DFT results

- Al1 Ni4 Si3 Y2 in No. 115: r2SCAN-L V/N 15.0 Å³ per atom
- CdI2-type nickel(IV) oxide, uniaxial strain ε = -1.5% along [0001]: HSE06+D3 V/N 10.0 Å³ per atom
- Cu1 Ni3 in No. 59: EAM (force field) V/N 11.3 Å³ per atom
- C4 Mn1 N1 S5 in No. 15, at 2 GPa: r2SCAN+rVV10 V/N 19.1 Å³ per atom
- C$_{17}$H$_{10}$N$_5$O$_8$Te$_4$ in No. 2: r2SCAN+D3(BJ) (remark: doubtful: the cell isn't fully relaxed) V/N 12.6 Å³ per atom
- Ca2AgCuS2F2 in P-4m2: DFT-HSE06 V/N 16.4 Å³ per atom
- B6 Mn2 Sc1 in No. 71: DFT-r2SCAN V/N 8.6 Å³ per atom
- tetragonal chromium monoboride, at 10 GPa: DFT-PBEsol V/N 7.9 Å³ per atom [experimental value: CrB (Cmcm) at ambient pressure: volume 8.55 Å³/atom (diffraction)]
- mercury(II) sulfide in No. 156: DFT-PBEsol V/N 25.4 Å³ per atom [experimental value: HgS (F-43m): volume 25.05 Å³/atom (diffraction)]
- Al4 Ir4 Mn2 Nb4 Ni1 Pt1 in No. 121: MACE-MPA-0 (machine-learned potential) V/N 14.7 Å³ per atom
- rhenium(VI) chloride in No. 162, -1% equibiaxial strain in (0001): r2SCAN+rVV10 V/N 23.2 Å³ per atom
- CaLiBi in P4/nmm: DFT-PBEsol V/N 25.8 Å³ per atom